First-principles data

Formula, Symmetry, expt., Method, Remark, Result
rhombohedral RhCdBr6, R-3, -, DFT (PBEsol), -, ΔEf -0.60 eV atom⁻¹
cubic cadmium monosulfide, F-43m, "band gap 2.42 eV (sphalerite, 298 K); CdS (phase not stated): hole mass 0.8 m_e (weighted average)", hybrid DFT (HSE06), -, theoretical smallest valence-to-conduction band gap at the same k-point 2.095 eV; harmonic average of the effective mass of holes over crystal directions 0.369 m_e
V2MoTe6, C2/m, -, DFT (LDA), doubtful: it includes the strain energy of another functional's geometry, ΔEf -0.27 eV atom⁻¹
orthorhombic lead(II) metavanadate, Pmma, PbV2O6 (Pnma): formation enthalpy -1842 kJ/mol (room-temperature solution calorimetry), DFT (r2SCAN), -, ΔEf -2.22 eV atom⁻¹